Simulation summary

At the r²SCAN+rVV10 level, Cl6InLiPa in P-31c shows a net spin moment of 0.1 μB/atom.
According to DFT (r2SCAN), AsGaNi6 in P4/mmm has a net spin moment of 0.1 μB/atom.
According to DFT (r2SCAN), Y2InN in Cmcm has a net spin moment of 0.2 μB/atom.
According to DFT (r2SCAN), Ni2RhIr2 in C2/m has a net spin moment of 0.0 μB/atom.
At the DFT (r2SCAN) level, Ge2LaMnNi in I-4m2 shows a net spin moment of 0.8 μB/atom.
According to r²SCAN+U, CoCr(BO3)2 in R-3 has a net spin moment of 0.0 μB/atom.
According to DFT (r2SCAN), La3PdSn3 in C2/m has a net spin moment of 0.1 μB/atom.
At the DFT (r2SCAN) level, AlCuTi in P-62m shows a net spin moment of 0.0 μB/atom.
At the r²SCAN+rVV10 level, AcCs2PuS4 in P2/m shows a net spin moment of 0.6 μB/atom.
According to r²SCAN+rVV10, Cl6CsNpPu in C2/c has a net spin moment of 0.0 μB/atom.
According to DFT (r2SCAN), GdCuIn in P-62m has a net spin moment of 2.6 μB/atom.
At the DFT (r2SCAN) level, AgY5 in C2/m shows a net spin moment of 0.2 μB/atom.
At the DFT (r2SCAN) level, Y2RhGa3 in P63/mmc shows a net spin moment of 0.1 μB/atom.
At the DFT (r2SCAN) level, Al2Sr8Zn in C2/m shows a net spin moment of 0.0 μB/atom.
According to DFT (r2SCAN), BaSr2In in Immm has a net spin moment of 0.2 μB/atom.
According to r²SCAN+U+rVV10, C10H18MnN4O10 in C2/m has a net spin moment of 0.1 μB/atom.
At the DFT (r2SCAN) level, hexagonal iron germanide in P6/mmm shows a net spin moment of 0.0 μB/atom. In the lab, FeGe (cubic B20, P213) shows a saturation moment per atom of 0.5 μB.
At the DFT (r2SCAN) level, AuNi5Pt4 in P4/mmm shows a net spin moment of 0.6 μB/atom.
At the DFT (r2SCAN) level, PSn3V12 in Pmmm shows a net spin moment of 0.0 μB/atom.
At the DFT (r2SCAN) level, Ba7Au4Zn in Cm shows a net spin moment of 0.0 μB/atom.
According to r²SCAN+rVV10, Ba5InTe6 in C2/m has a net spin moment of 0.0 μB/atom.
According to DFT (r2SCAN), CaGeLa in P-62m has a net spin moment of 0.3 μB/atom.
At the DFT (r2SCAN) level, GaPdPu in P6_3/mmc shows a net spin moment of 0.0 μB/atom.
At the r²SCAN+U+rVV10 level, Br4CsMnTl in P2_1/m shows a net spin moment of 0.0 μB/atom.